DFT results

When InGa2PAs2 (Cm) is calculated with GGA-PBEsol, the orientationally averaged effective hole mass (harmonic average) is 0.070 m_0, the G_H is 38.80 GPa, the Young's modulus E in the Hill approximation is 97.83 GPa, the ν_H is 0.261 and the empirically estimated Vickers hardness is 5.858 GPa. When Mg3ZnSe2Te2 (No. 160) is calculated with GGA-PBEsol, the mean atomic volume is 28.3 Å^3/atom. We ran r²SCAN on TaVN2 (No. 150) and found that its mean atomic volume is 10.4 Å^3/atom. We ran r²SCAN on Y3PTe2 (No. 164) and found that its formation energy per atom is -1.72 eV/atom. We ran HSE on InSnF5 (No. 71) and found that its calculated VBM–CBM gap is 3.09 eV. We ran r²SCAN on CuMg2As2O8 (P-1) and found that its lowest optical-branch frequency at the BZ center (negative for an imaginary mode) is 117.5 cm-1. We ran N12 on AgAlSiS4 (I-4) (+1% biaxial strain in the (001) plane, other dimensions held) and found that its total (electronic + ionic) dielectric constant is 7.5. When IrPb (No. 194) is calculated with AM05, the mean atomic volume is 20.7 Å^3/atom. In experiments on IrPb (P63/mmc), the volume is 19.21 Å³/atom (diffraction). When HfTi2C2N (P3m1) is calculated with r²SCAN, the density of electronic states g(E) within roughly 0.2 eV on either side of the Fermi level is 0.205 states/eV per atom, the free-carrier plasma energy averaged over all directions is 4.972 eV, the ω_p (basal plane) is 5.454 eV, the free-carrier plasma energy in the c direction is 3.828 eV, the orientationally averaged ρλ figure of merit is 14.36 10⁻¹⁶ Ω m² and the ρλ perpendicular to the c-axis is 11.98 10⁻¹⁶ Ω m². When SnVSe2Te2 (No. 156) is calculated with r²SCAN+rVV10, the formation energy per atom is -0.29 eV/atom. We ran r²SCAN+SOC on Zr3In2Ga (P4/mmm) and found that its density of electronic states g(E) within roughly 0.2 eV on either side of the Fermi level is 0.601 states/eV per atom. We ran optPBE-vdW on InGa3P3Sb (No. 6) and found that its lowest optical-branch frequency at the BZ center (negative for an imaginary mode) is 44.91 cm-1.